Computed values

| formula | space group | case | expt. | functional | remark | result |
|---|---|---|---|---|---|---|
| ScTiSb | P4/nmm | - | - | r2SCAN+rVV10 | - | volume 20.8 Å³ per atom |
| Nb48Si15As | P1 | - | - | r2SCAN meta-GGA | - | volume 17.0 Å³ per atom |
| Zn3Al2Te6 | C2 | - | - | HSE06 hybrid DFT | - | theoretical band gap 2.27 eV |
| TiNb4Mo3 | Pmmm | - | - | revTPSS | - | magnetic moment 0.00 μB per atom |
| Zr2Ge | I4/mcm | - | - | DFT-LDA | - | bulk modulus 136 GPa |
| tetragonal Cd3P2 | - | - | band gap 0.55 eV (bulk) | HSE06 hybrid DFT | - | theoretical band gap 0.71 eV |
| alpha-Sr2VO4 | I4/mmm | (001) surface | - | r2SCAN meta-GGA | on (001), next to O and Sr | barrier to splitting adsorbed H2 in r2SCAN 0.27 eV; barrier to splitting gaseous H2 in r2SCAN 0.184 eV; energy of H2's fragments side by side in r2SCAN 0.15 eV; transition-state energy for splitting H2 in r2SCAN 0.18 eV |
| EuAg4Ga | Cmmm | - | - | r2SCAN meta-GGA | - | shear modulus 28 GPa; Young's modulus 76 GPa |
| CuHf23N12 | Pmm2 | - | - | r2SCAN meta-GGA | - | theoretical band gap 0.00 eV |
| VW2MnB4 | Pmm2 | - | - | r2SCAN meta-GGA | - | density 11.15 g/cm³; energy above competing phases 18 meV/atom; cohesive energy 6.63 eV/atom; states at Fermi level 0.33 per eV per atom |
| orthorhombic perovskite LaTmO3 | - | - | - | HSE06 hybrid DFT | 4f levels left out | theoretical least direct gap 6.45 eV |
| Bi2Te2S | Pnma | - | Bi2Te2S (R-3m): band gap 0.22 eV (polycrystal, from the Seebeck coefficient against temperature) | r2SCAN+rVV10 | - | theoretical band gap 0.76 eV |
| Ta6Co16Si7 | Fm-3m | (110) surface | - | r2SCAN meta-GGA | - | adsorption energy of H by r2SCAN -1.02 eV; adsorption energy of OH by r2SCAN -2.056 eV; adsorption energy of H less that of OH by r2SCAN 1.04 eV |
| wolframite-type MnMoO4 | - | - | MnMoO4 (monoclinic, C2/m): density 4.05 g/cm³ (298 K) | r2SCAN meta-GGA | - | density 5.32 g/cm³; energy above competing phases -58 meV/atom; cohesive energy 5.53 eV/atom |
| Li6V2O7 | P-1 | - | - | HSE06 hybrid DFT | - | theoretical band gap 2.97 eV |
| GaPb2Sb | I-42d | - | - | r2SCAN+rVV10 | - | magnetic moment 0.00 μB per atom |